First-principles data

r2SCAN meta-GGA gives VMo2 in C2/m a volume of 14.8 Å³/atom.

HSE06 hybrid DFT gives Co4Pt5Zn in P4/mmm (remark: doubtful: the cell isn't fully relaxed) an elastic constant C13 of 119.5 GPa, an elastic constant C33 of 203.6 GPa, an elastic constant C44 of 83.52 GPa, a largest spin moment on one atom of 2.454 μB and a Poisson's ratio (Hill average) of 0.323.

HSE06+D3 predicts that SbSe2 in C2/m has a mean spacing of the layers of 5.299 Å.

r2SCAN+SOC predicts that the (010) surface of Pt2B in Pnnm (8.4 Å film) has a work function of 5.04 eV.

HSE06 hybrid DFT predicts that a Zr dopant on a Ga site (Zr(Ga)) in wolframite-type gallium orthotantalate (25% Zr) has a theoretical widest gap near the Fermi level of 4.721 eV and a theoretical gap between filled and empty levels of 0.000 eV. In the lab, undoped GaTaO4 (P2/c) shows a band gap of 4.61 eV (powder, diffuse reflectance).

r2SCAN+rVV10 predicts that Ba3SrTa2O9 in P-3m1 has a volume of 15.4 Å³/atom. In the lab, Ba3SrTa2O9 (P63/mmc) shows a volume of 16.34 Å³/atom (diffraction).

r2SCAN meta-GGA predicts that the (100) surface of MgIrGe in P4/nmm (10.2 Å film) has a density of states within about 0.2 eV of the Fermi level of 0.366 states/eV per atom.

PET-OMat-S (machine-learned potential) gives ThZn4(100) surface in I4/mmm (6.3 Å film) a surface energy of 1.19 J/m2.

HSE06 hybrid DFT predicts that TiO2-II in Pbcn has a theoretical widest gap near the Fermi level of 4.221 eV and a theoretical gap between filled and empty levels of 4.221 eV. Experimentally, TiO2 (Pbcn) has a band gap of 3.18 eV (powder, nanostructure, valence-loss EELS and UV-VIS diffuse reflectance).

PBEsol+SOC predicts that UAu2(10-10) surface in P6/mmm (4.1 Å film) (remark: not the ground state; doubtful: differences from other cells or methods may come from unequal k-meshes, smearings or other settings) has a largest spin moment on one atom of 2.881 μB and a largest orbital moment on one atom, in size of 1.839 μB.

r2SCAN+rVV10 predicts that HfZrS3Se in C2/m has a hole mass (harmonic mean over directions) of 0.756 m_e.

r2SCAN meta-GGA gives B19 MoRh(001) surface in Pmma (4.8 Å film) a surface energy of 2.39 J/m2.

DFT (PBEsol) predicts that Ti3TaGa2C2(11-20) surface in P3m1 (7.6 Å film) has a theoretical band gap of 0.00 eV.

PBEsol+D3 predicts that BaLaNO in R3m (remark: doubtful: it includes the strain energy of another functional's geometry) has a formation energy of -1.96 eV/atom.

r2SCAN meta-GGA gives a Re dopant on a Fe site (Re(Fe)) (6-fold site) in ferrosoferric oxide in I41/amd (1 in 12) (remark: doubtful) a lattice constant a of 5.992 Å, a lattice constant c of 8.482 Å, a mean distance from the doped site to its 6 nearest neighbours of 2.000 Å and a change in volume per atom of 0.917 %.

HISS predicts that LiFeAl2O6(010) surface in C2/m (16.8 Å film) (remark: not the ground state) has an ionization potential of 7.92 eV.

r2SCAN meta-GGA predicts that tungsten digermanide in P6222 has a formation energy of 0.22 eV/atom.

AM05 predicts that Ag substituting for Pd in La2CoPdC in P4/mmm (1 in 6) (remark: doubtful: it includes the strain energy of another functional's geometry) has a substitution energy of 0.80 eV.

DFT-LDA gives a P dopant on a S site (P(S)) (1-fold site) in BiSbOS2 in P4/nmm (12.5% P) a theoretical gap between filled and empty levels of 0.000 eV.

HSEsol predicts that SnSi6C(010) surface in Cm (7.3 Å film) has an electron affinity of 4.51 eV.

HSE06 hybrid DFT predicts that ZrTi3Nb3(010) surface in P21/m (11.8 Å film) has a theoretical band gap of 0.00 eV.

HISS gives ordered InP0.5Sb0.5 in P-3m1 a theoretical band gap of 0.00 eV.

r2SCAN meta-GGA predicts that a neutral vacancy on the O sublattice (V(O)) (site 4 of 4) in ordered Sn0.75Ge0.25O2 in Pmmm (24-atom cell) has a theoretical widest gap near the Fermi level of 0.971 eV and a theoretical gap between filled and empty levels of 0.971 eV.

DFT (PBEsol) gives a neutral As vacancy in InGaAsSb in P2221 (32-atom cell, from the pure elements) a formation energy of 2.28 eV.